First-principles data

Within DFT (PBE), KInTe₂ (I4/mcm, no. 140) (+4.5% (110) biaxial strain) is found to have a lattice constant a of 8.930 Å, a length of lattice vector c of 7.784 Å, a volumetric mass density of 4.387 g/cm3, an average nearest-neighbor distance ⟨dNN⟩ of 3.108 Å, a shortest K–neighbor distance in the first coordination shell of 3.789 Å and a longest K–neighbour distance in the first coordination sphere of 3.909 Å. In the lab, unstrained KInTe2 (I4/mcm) shows a = 8.598, c = 7.312 Å (296 K, diffraction).

Within r2SCAN meta-GGA, Hf3SiO8 (Immm) (-2.25% biaxial strain in the (100) plane) is found to have an average electron effective mass of 1.03 m₀.

Within DFT (PBE), TiHfCN (P4/mmm, no. 123) is found to have a bulk elastic modulus of 258 GPa.

InSc2N3 (Immm) (on the lattice of YSc2N3) was studied in DFT (PBE), where its lowest zone-center optical phonon frequency (negative if imaginary) equals 114.6 cm⁻¹.

Within DFT-LDA, Bi₂Sb₂Se₃Te₃ (Pm, no. 6) (+4.5% shear, axes [100] and [010]) is found to have a strain energy per atom of 5.911 meV/atom and a shear stress of 1.433 GPa.

Within MACE-MPA-0 (machine-learned potential), Ru₂NiSi₆ (Immm, no. 71) is found to have a bulk elastic modulus of 174 GPa.

WMo2C3 (P-6m2) was studied in r2SCAN meta-GGA, where its electronic density of states near the Fermi level (within about 0.4 eV) equals 0.186 states/eV per atom.

Within PBEsol+D3, Al₂CS (P3m1, no. 156) (-0.8% (112̄0) biaxial strain) is found to have a hole effective mass mh* harmonically averaged over directions of 0.527 m₀, a strain energy per atom of 1.375 meV/atom and a mean in-plane stress (negative in compression) of -1.833 GPa.